{"formula": "Ag2S3(100) surface", "sg": "Fdd2, No. 43", "case": "9.0 Å thick", "xc": "LDA", "VBM depth below vacuum [eV]": 5.71}
{"formula": "BaGaSnSb3", "sg": "P21/m", "xc": "LDA", "average DOS within approximately ±0.4 eV of the Fermi level [states/eV per atom]": 0.237}
{"formula": "In2CoNiSb2", "sg": "R3m, No. 160", "xc": "HSE06", "average DOS within approximately ±0.2 eV of the Fermi level [states/eV per atom]": 0.219}
{"formula": "AuCuIn", "sg": "I4mm, No. 107", "case": "Zn_Cu, substituted fraction x = 1/9", "xc": "rMS-RPBEl", "remark": "doubtful: it includes the strain energy of another functional's geometry", "substitutional energy [eV]": -0.10}
{"formula": "Y3CBi", "sg": "P63/mmc, No. 194", "xc": "PBEsol", "cell volume per atom [Å3/atom]": 23.4}
{"formula": "scheelite-type UGeO4", "xc": "PBEsol", "cell volume per atom [Å3/atom]": 11.9, "measured": "volume = 12.09 Å³/atom (diffraction)"}
{"formula": "Zr6TiBi2", "sg": "P-62m, No. 189", "case": "Hf_Zr (14-fold site), 16.7% Hf-doped", "xc": "PBEsol", "average DOS within approximately ±0.4 eV of the Fermi level [states/eV per atom]": 0.789}
{"formula": "Au3Ag2In2(001) surface", "sg": "P-1, No. 2", "case": "19.8 Å thick", "xc": "r²SCAN", "calculated band gap Eg [eV]": 0.00}
{"formula": "Sc3Pd2Zn", "case": "(110) film, about 9 Å thick", "xc": "PBEsol", "average DOS within approximately ±0.2 eV of the Fermi level [states/eV per atom]": 0.792}
{"formula": "Zr3MoRh2", "sg": "P4/mmm, No. 123", "case": "Ti_Zr (14-fold site), substituted fraction x = 1/12", "xc": "r²SCAN", "length of lattice vector a [Å]": 3.306, "cell length c [Å]": 9.729, "average distance from the impurity site to the 14 nearest atoms [Å]": 3.021, "atomic volume change ΔΩ/Ω0 [%]": -1.269}
{"formula": "InSbTe4", "sg": "C2/m", "case": "(100) surface, 11.1 Å film", "xc": "r²SCAN", "remark": "doubtful: it includes the strain energy of another functional's geometry", "γ_surf [J m⁻²]": 0.11}
{"formula": "Sr4Te3(11-20) surface", "sg": "R-3m, No. 166", "case": "11.5 Å thick", "xc": "mBEEF", "remark": "doubtful: it includes the strain energy of another functional's geometry", "γ_surf [J m⁻²]": 0.54}